When Ni2Lu (Fd-3m) is measured, the volume is 14.81 Å³/atom (diffraction). We ran DFT-PBE on C15 Ni₂Lu and found that its V/N is 15 Å³/atom.
When scandium monoselenide (space group Fm3̄m, #225) (on the lattice of ScS) is calculated with DFT-r2SCAN, the elastic stiffness c44 is 29.45 GPa, the Drude ħω_p (rms average over x, y and z) is 6.760 eV, the product of resistivity and electron mean free path, averaged over directions is 8.849 10⁻¹⁶ Ω m² and the ν_VRH is 0.318.
When hafnium zirconium molybdenum nitride (HfZrMo₂N₄) (space group P4/mmm, #123) is calculated with MACE-MPA-0 (machine-learned potential), the heat of formation is -1.0 eV atom⁻¹.
We ran DFT-r2SCAN on intermetallic TiNi₂Pt (space group Fm3̄m, #225) and found that its V/N is 13 Å³/atom.
We ran DFT-PBE on T2-Al₂MgC₂ and found that its hole effective mass (harmonic mean over directions) is 0.609 mₑ.
We ran DFT-r2SCAN on titanium niobium nitride (TiNbN₂) (space group P3̄m1, #164) and found that its heat of formation is -1.6 eV atom⁻¹.
When lithium nickel silicide (LiNi₂Si) (space group Fm3̄m, #225) is calculated with DFT-PBEsol, the mass density is 6.157 g/cc, the mean nearest-neighbor separation is 2.372 Å, the a is 5.478 Å and the average of the 8 shortest interatomic distances from the Si site is 2.372 Å.
When half-Heusler PdScSb (space group F4̄3m, #216) is calculated with PET-OMAD-S (machine-learned potential), the mean phonon thermal conductivity κph at a temperature of 300 K is 12.54 W/m-K and the lattice thermal conductivity (κxx + κyy + κzz)/3 at 300 K with one isotope per element is 12.78 W/m-K.
We ran PET-OMAD-S (machine-learned potential) on cadmium mercury sulfide (CdHg₂S₃) (space group I4̄m2, #119) and found that its V/N is 25 Å³/atom.
We ran DFT-PBE on zinc-blende GaAs (space group F-43m) (+2.25% shear strain between [110] and [001]) and found that its elastic strain energy is 1.945 meV/atom and its shear stress component is 1.167 GPa.
When intermetallic TaGa₂ (space group P6/mmm, #191) is calculated with PET-OMAD-S (machine-learned potential), the V/N is 16 Å³/atom.
When Ni3Ti2S2 (space group R-3m) is calculated with PET-OMat-S (machine-learned potential), the elastic stiffness c44 is 58.65 GPa, the ν_VRH is 0.329, the isotropic aggregate VP is 5.811 km/s, the transverse acoustic velocity vT in polycrystalline form is 2.932 km/s and the elastic Debye temperature θD is 410.5 K.
Measurements on MgTe2 (Pa-3) find a volume of 28.89 Å³/atom (diffraction). When pyrite-type magnesium ditelluride is calculated with DFT-PBEsol, the V/N is 29 Å³/atom.
We ran DFT-PBEsol on GaBP₂ (space group P3m1, #156) (-2% biaxial strain in the (0001) plane) and found that its incompressibility is 125 GPa.
When GeSiC₂ (space group P4̄m2, #115) (+1% uniaxial strain along [001], other dimensions held) is calculated with revPBE+D3(BJ), the theoretical minimum direct energy gap is 1.983 eV.
We ran DFT-r2SCAN on potassium tin phosphide (KSnP) (space group P6₃/mmc, #194) and found that its near-Fermi-level density of states (DOS, window half-width ≈ 0.2 eV) is 0.549 states/eV per atom.
When gallium aluminum arsenide (Ga₂AlAs₃) (space group P3m1, #156) is calculated with DFT-PBEsol, the V/N is 23 Å³/atom.
In experiments on Pt3V (I4/mmm), the formation enthalpy is -110 kJ/mol (direct synthesis calorimetry at 1473 K). We ran DFT-PBEsol on D022 Pt₃V and found that its heat of formation is -0.5 eV atom⁻¹.
When vacancy-ordered double perovskite Rb2TiCl6 (space group Fm-3m) is calculated with DFT-PBEsol, the theoretical minimum direct energy gap is 2.136 eV.
When intermetallic TaWMoRu (space group F4̄3m, #216) is calculated with vdW-DF-cx, the heat of formation is -0.1 eV atom⁻¹.
We ran optB86b-vdW+U on ZnBeSeTe (space group P3m1, #156) (-0.5% biaxial strain in the (0001) plane) and found that its V/N is 22 Å³/atom.
In experiments on unstrained BN (F-43m), the volume is 5.91 Å³/atom (diffraction). When cubic boron nitride (+0.5% biaxial strain in the (001) plane) is calculated with MACE-MPA-0 (machine-learned potential), the V/N is 6 Å³/atom.
When WC-type zirconium monosulfide is calculated with DFT-PBEsol, the near-Fermi-level density of states (DOS, window half-width ≈ 0.2 eV) is 0.123 states/eV per atom, the isotropic shear modulus μ (Hill approximation) is 94.62 GPa, the VRH Young's modulus is 235.6 GPa, the elastic stiffness c11 is 230.1 GPa, the elastic stiffness c12 is 97.95 GPa and the elastic stiffness c13 is 110.6 GPa.
When AlH3 (space group R-3c) (at 20 GPa) is calculated with DFT-PBEsol, the elastic Debye temperature θD is 1127 K.
When zirconium titanium niobium nitride (ZrTiNb₂N₄) (space group I4̄m2, #119) is calculated with SCAN, the near-Fermi-level density of states (DOS, window half-width ≈ 0.2 eV) is 0.453 states/eV per atom.
We ran DFT-r2SCAN on hexagonal close-packed rhenium (at 7.5 GPa) and found that its c-axis resistivity scaling figure of merit (ρ0λ) is 4.530 10⁻¹⁶ Ω m².
We ran PBE+D3(BJ) on β-lithium aluminide (space group Fd3̄m, #227) and found that its V/N is 15 Å³/atom.
When cubic NiP2 (space group Pa-3) is calculated with PET-OMAD-S (machine-learned potential), the isotropic shear modulus μ (Hill approximation) is 83.82 GPa, the VRH Young's modulus is 215.1 GPa, the elastic stiffness c11 is 315.7 GPa, the elastic stiffness c12 is 90.07 GPa, the elastic stiffness c44 is 68.61 GPa and the ν_VRH is 0.283.
We ran DFT-r2SCAN on ZrHfCN (space group P4/mmm, #123) and found that its incompressibility is 257 GPa.
When intermetallic YTl (space group R3̄m, #166) is calculated with WC, the near-Fermi-level density of states (DOS, window half-width ≈ 0.4 eV) is 0.663 states/eV per atom.
In experiments on SiC (F-43m), the electron mobility is 1000 cm²/(V s) (3C, 300 K, Hall mobility) and the hole mobility is 100 cm²/(V s) (3C, 298 K). We ran PBEsol on HSE06 bands+SOC on beta-silicon carbide and found that its one-third of the trace of the electron mobility tensor at 300 K is 2053 cm²/Vs, its electron mobility at 300 K averaged over directions in the strained plane is 2053 cm²/Vs, its μe,⊥(300 K) along the strain-plane normal is 2053 cm²/Vs, its 300 K hole mobility μp, avg. over crystal directions is 168.0 cm²/Vs, its hole mobility at 300 K averaged over directions in the strained plane is 168.0 cm²/Vs and its hole mobility μh normal to the plane of strain at 300 K is 168.0 cm²/Vs.
We ran DFT-HSE06 on Hg₄Te₃S (space group P4̄3m, #215) (remark: doubtful: it includes the strain energy of another functional's geometry) and found that its E_mix (ref. HgTe and HgS, both F4̄3m) is 24.14 meV/atom.